{"compound": "hexagonal AlCu", "space_group": "No. 187", "method": "LDA", "density of states N(E) averaged over approximately EF ± 0.2 eV [states/eV per atom]": 0.234, "Fermi velocity averaged over the Fermi surface [10⁵ m/s]": 8.483, "direction-averaged Drude plasma frequency [eV]": 6.325, "ħω_p,ab [eV]": 6.296, "Drude ħω_p (c-axis component) [eV]": 6.383, "ρ0λ averaged over transport directions [10⁻¹⁶ Ω m²]": 12.44}
{"compound": "cubic zirconium nitride", "system": "pressure: 2.5 GPa", "method": "PBEsol", "density of states N(E) averaged over approximately EF ± 0.2 eV [states/eV per atom]": 0.322, "Fermi velocity averaged over the Fermi surface [10⁵ m/s]": 10.46, "direction-averaged Drude plasma frequency [eV]": 8.984, "ρ0λ averaged over transport directions [10⁻¹⁶ Ω m²]": 6.539, "measured": "ZrN (Fm-3m): plasma energy 7.66 eV (film, 295 K, Drude-Lorentz fit to published optical spectra)"}